DFT results

PET-OMat-S (machine-learned potential) run on Co9CrSc2 (space group P4/mmm) finished: lowest zone-center optical phonon frequency (negative if imaginary) = 85.68 cm-1
r2SCAN meta-GGA run on B4Al3NAs6 (space group R3m) finished: formation enthalpy = 0.1 eV atom⁻¹
HSE06 hybrid DFT run on SnPbK2GeS4 (space group Cm), using the K2PbSnGeSe4 cell parameters finished: onset energy of strong light absorption (abs. coeff. 10/μm) = 1.978 eV, reflectance at 589 nm = 29.39 %, real refractive index (589 nm) = 3.186, extinction coefficient k at 589 nm = 0.725, real refractive index (193 nm) = 1.287, extinction coefficient k at 193 nm = 2.010
r2SCAN meta-GGA run on RuAlNb (space group Pmma) finished: θD from the mean sound velocity = 416.9 K
PBEsol+DMFT run on Mn2P2O7 (space group P2_1/c) finished: largest persistent d-electron local moment in the paramagnet = 4.873 μ_B, maximum short-time (τ = 0) d-shell moment = 4.886 μ_B
DFT (PBEsol) run on Ga4SbP3 (space group P6_3mc) finished: θD from the mean sound velocity = 367.0 K
HSE06 hybrid DFT run on FeCrSr4O6 (space group C2/m), [001] axis strained uniaxially by -0.8% finished: total magnetic moment per atom = 0.2 μB per atom
DFT (PBEsol) run on La2Cs2OSe3 (space group P3m1) finished: formation enthalpy = -1.9 eV atom⁻¹
PET-OMAD-S (machine-learned potential) run on HgAgLa2 (space group Fm-3m) finished: formation enthalpy = -0.5 eV atom⁻¹
DFT (PBEsol) run on Pd4MgSr2Sb3 (space group P-4m2) finished: atomic volume = 22 Å^3/atom
DFT (PBEsol) run on NbTa5S8 (space group Pm), 1.5 GPa finished: N(E) within ~0.4 eV of EF = 0.361 states/eV per atom
r2SCAN+D3(BJ) run on MgSnO2 (space group P2_1/m) (remark: doubtful: it includes the strain energy of another functional's geometry) finished: formation enthalpy = -2.1 eV atom⁻¹
r2SCAN+SOC run on ReO3 (space group P6/mmm), on the lattice of WO3 finished: N(E) within ~0.2 eV of EF = 0.204 states/eV per atom, average Fermi velocity = 7.023 10⁵ m/s
HSE06+BSE run on C2H8FN4O4P (space group Cc) finished: binding energy of the lowest Q = 0 exciton = 3.016 eV, energy of the lowest optically active exciton = 4.800 eV, RI at 589 nm (incl. excitons) = 1.696
r2SCAN+D3(BJ) run on CS2 (space group P4_2/mnm), 4.5 GPa (remark: without LO-TO splitting) finished: highest-frequency Γ mode without LO–TO splitting = 1547 cm-1; vs lab value: CS2 (Cmce) at ambient pressure: highest zone-centre phonon 1530 cm⁻¹ (ATR infrared)
DFT (PBEsol) run on Ti2ZrBa3O9 (space group Pmm2), 3 GPa finished: calculated energy gap = 2.2 eV
DFT (PBEsol) run on Al2Hg2Y (space group I4/mmm) finished: N(E) within ~0.2 eV of EF = 0.270 states/eV per atom
r2SCAN meta-GGA run on zircon-type VLuO4 (space group I4_1/amd), [110] axis strained uniaxially by -1% finished: ⟨ε⊥⟩ = 0.414 %
DFT (PBEsol) run on Ti2W (space group P-1) finished: N(E) within ~0.2 eV of EF = 1.312 states/eV per atom
DFT (PBEsol) run on FeZr2Si2 (space group C2/m) finished: atomic volume = 16 Å^3/atom
r2SCAN meta-GGA run on SrBa2Br6 (space group P-62m) finished: lattice constant a = 8.493 Å, unit-cell parameter c = 4.707 Å, volumetric mass density = 4.754 g/cm³, ⟨dNN⟩ = 3.280 Å
mTASK run on γ''-Ni3Nb (space group I4/mmm), [001] axis strained uniaxially by -1% finished: calculated energy gap = 0.0 eV
HSE06 hybrid DFT run on Zn3Hg2S3Te2 (space group R3m) finished: volumetric mass density = 6.086 g/cm³, ⟨dNN⟩ = 2.469 Å, lattice constant a = 4.183 Å, unit-cell parameter c = 51.25 Å, avg. 1NN shell distance (Hg site) = 2.573 Å
r2SCAN meta-GGA run on NiFe2B3 (space group R32) (remark: doubtful: a missing or small moment may come from starting with too little spin, or none) finished: N(E) within ~0.2 eV of EF = 0.618 states/eV per atom
r2SCAN meta-GGA run on Na2InBiI6 (space group R3), -0.5% biaxial strain in the (0001) plane finished: atomic volume = 42 Å^3/atom
GW (G₀W₀@PBE) run on SnGe3O8 (space group C2/m) finished: calculated smallest valence-to-conduction band gap at the same k-point = 3.175 eV
rSCAN run on Pb4CdSe2Te3 (space group C2/m), 1.5 GPa finished: calculated smallest valence-to-conduction band gap at the same k-point = 1.060 eV
PET-OMAD-S (machine-learned potential) run on Sn3Si2 (space group R3m), [11-20] axis strained uniaxially by -0.8% finished: atomic volume = 28 Å^3/atom
r2SCAN+rVV10 run on Si3GeO8 (space group I-42m) finished: orientationally averaged effective hole mass (harmonic average) = 2.493 m0
r2SCAN+D3(BJ) run on C16H8F2N2S2 (space group P2_1/c) finished: formation enthalpy = -0.1 eV atom⁻¹
HSE06 hybrid DFT run on SnIr (space group P2_1/c) finished: atomic volume = 17 Å^3/atom; vs lab value: SnIr (P63/mmc): volume 19.05 Å³/atom (diffraction)
M08-HX run on Na2SiSe3 (space group Cmc2_1), +1% (001) biaxial strain, out-of-plane dimension fixed finished: calculated smallest valence-to-conduction band gap at the same k-point = 5.237 eV